| Formula | Symmetry | Case | lab value | Theory | Remark | Result |
|---|---|---|---|---|---|---|
| tetragonal europium cobalt antimonide EuCo$_{4}$Sb$_{3}$ | No. 123 | - | - | GGA-PBEsol | without LO-TO splitting | highest optical phonon frequency at Γ 271 cm-1 |
| tetragonal intermetallic Ca$_{5}$Pb$_{4}$Al | No. 123 | - | - | r²SCAN | - | crystallographic density D$_{x}$ 6.066 g/cc; mean NN distance 3.336 Å; smallest first-neighbour distance of aluminum 3.203 Å; longest Al bond length in the first coordination shell 3.203 Å |
| tetragonal intermetallic Fe$_{2}$PtAl$_{3}$ | No. 123 | under uniaxial strain of -2% in the [100] direction | - | GGA-PBEsol | - | cell volume per atom 12.2 A^3/atom |
| cubic barium aluminum tantalum oxide Ba$_{2}$AlTaO$_{6}$ | No. 225 | - | - | GGA-PBEsol | - | Debye temperature derived from elastic moduli 526.8 K |
| orthorhombic Zr$_{3}$SiAs | No. 63 | - | - | r²SCAN | - | enthalpy of formation -0.88 eV/atom |
| monoclinic ordered Sn$_{1.5}$Si$_{1.5}$N$_{4}$ | No. 5 | +1.5% [001] uniaxial strain, lateral dimensions fixed | - | GGA-PBEsol | - | electron band mass 0.24 m_e |
| tetragonal intermetallic VNbMoRu$_{3}$ | No. 99 | - | - | GGA-PBEsol | - | enthalpy of formation -0.11 eV/atom |
| monoclinic lanthanum gold selenide LaAuSe$_{2}$ | No. 7 | - | - | optPBE-vdW | - | cell volume per atom 32.1 A^3/atom |
| trigonal ordered WS$_{1.5}$Se$_{0.5}$ | No. 156 | - | - | MN15 | - | calculated E$_{gap}$ 2.67 eV |
| Sr2Sc2O5 | P4/mmm | -2.25% biaxial strain in the (100) plane | - | rigid-ion Morse (force field) | - | ΔE vs. the undeformed cell 8.029 meV/atom; average in-plane stress (σ$_{xx}$ + σ$_{yy}$)/2 (tensile > 0) -4.184 GPa |
| monoclinic CaSF | No. 12 | - | - | SevenNet-0 (machine-learned potential) | - | cell volume per atom 19.5 A^3/atom |
| CClF3 | Cmc21 | at 3 GPa | - | HSE06+D3 | doubtful: two programs disagree under rVV10 | smallest first-neighbour distance of carbon 1.331 Å; longest C bond length in the first coordination shell 1.332 Å; ΔV/V -19.74 % |
| tetragonal SnZrLaKO$_{6}$ | No. 82 | biaxial ε$_{∥}$ = -1%, (110) plane | - | r²SCAN+rVV10 | - | calculated minimum direct band gap 4.574 eV |
| cubic intermetallic MnFe$_{2}$Al | No. 216 | - | MnFe2Al (Fm-3m): saturation moment per atom = 0.295 μB (spontaneous magnetisation) | r²SCAN+SOC | not the ground state | magnetic moment per atom 2.02 Bohr magnetons per atom |
| cubic C | No. 227 | - | volume = 5.67 Å³/atom (283 K, diffraction) | GGA-PBEsol | - | cell volume per atom 5.6 A^3/atom |
| monoclinic magnesium molybdenum sulfide MgMoS$_{4}$ | No. 13 | - | - | TASK | - | N(E) within ~0.4 eV of E$_{F}$ 0.135 states/eV per atom |
| hexagonal scandium gallium oxide ScGaO$_{3}$ | No. 194 | - | - | r²SCAN | - | directionally averaged hole effective mass (harmonic mean) 0.710 m_e |
| Cr5Al | C2/m | - | - | SCAN | doubtful: it includes the strain energy of another functional's geometry | enthalpy of formation -0.05 eV/atom |
| orthorhombic lanthanum tungsten oxide LaWO$_{4}$ | No. 65 | - | - | HSE | - | bulk modulus K 176 GPa |
| cubic intermetallic Sr$_{2}$Au$_{6}$Sn | No. 225 | - | - | PET-MAD-S 1.6 (machine-learned potential) | - | cell volume per atom 23.9 A^3/atom |
| hexagonal intermetallic Mo$_{2}$Ir$_{3}$Co$_{3}$ | No. 187 | - | - | GGA-PBEsol | - | cell volume per atom 12.9 A^3/atom |
| orthorhombic BAsH$_{5}$Br | No. 36 | - | - | MS0 | - | 50th-percentile optical transition energy 9.258 eV |
| cubic beryllium lead sulfide BePb$_{3}$S$_{4}$ | No. 215 | - | - | HSE | doubtful | calculated E$_{gap}$ 0.36 eV |
| Al2Se3S2 | Cm | - | - | rev-vdW-DF2 | - | directionally averaged hole effective mass (harmonic mean) 0.399 m_e |
| monoclinic GeSSe | No. 3 | - | - | r²SCAN+D3(BJ) | - | G$_{Hill}$ 14.47 GPa; isotropic Young's modulus in the Voigt–Reuss–Hill (VRH) scheme 37.45 GPa; Poisson's ratio from the Hill-averaged bulk and shear moduli 0.294 |
| ZrNb3Se8 | R-3m | -2.4% biaxial strain in the (0001) plane | - | vdW-DF-C09 | - | N(E) within ~0.4 eV of E$_{F}$ 0.514 states/eV per atom |
| tetragonal rubidium cesium niobium oxide Rb$_{2}$CsNbO$_{4}$ | No. 121 | - | - | AM05 | - | calculated E$_{gap}$ 3.57 eV |
| triclinic C$_{6}$H$_{10}$Cl$_{4}$N$_{4}$Pt | No. 2 | at p = 0.5 GPa | - | rVV10 | - | electron band mass 2.45 m_e |
| orthorhombic tantalum platinum silicide Ta$_{2}$PtSi$_{2}$ | No. 71 | - | - | PET-OMat-S (machine-learned potential) | - | cell volume per atom 15.4 A^3/atom |
| monoclinic C$_{2}$H$_{3}$AuClN | No. 11 | at p = 0.5 GPa | - | PET-OMat-S+D3(BJ) (machine-learned potential) | - | cell volume per atom 13.3 A^3/atom |
| rhombohedral lanthanum tin bismuth oxide LaSn$_{2}$BiO$_{6}$ | No. 148 | under uniaxial strain of +0.5% in the [11$\bar{2}$0] direction | - | GGA-PBEsol | - | ΔE vs. the undeformed cell 0.046 meV/atom; tension-positive uniaxial stress 0.279 GPa |
| tetragonal yttrium bismuth oxide YBiO$_{4}$ | No. 141 | biaxial ε$_{∥}$ = -2.4%, (001) plane | - | r²SCAN | - | lattice strain perpendicular to the (001) planes 1.628 % |